* SiGe [C2/m]: PET-MAD-S 1.6 (machine-learned potential) cell volume per atom 21 Å³/atom
* potassium bromide [Fm-3m], with the lattice vectors of KI: DFT-r2SCAN average distance from each atom to its closest neighbor 3.547 Å, average distance from the Br site to its 6 nearest neighbors 3.547 Å
* Na3As-type trisodium antimonide, (0001) biaxial strain, ε = +0.75%: PET-OMAD-S (machine-learned potential) cell volume per atom 29 Å³/atom [lab value: unstrained Na3Sb (P63/mmc): volume = 29.48 Å³/atom (diffraction)]
* Sb4Bi3Br3 [C2/m], at p = 1 GPa: DFT-PBE (remark: doubtful) average DOS within approximately ±0.2 eV of the Fermi level 0.449 states/eV per atom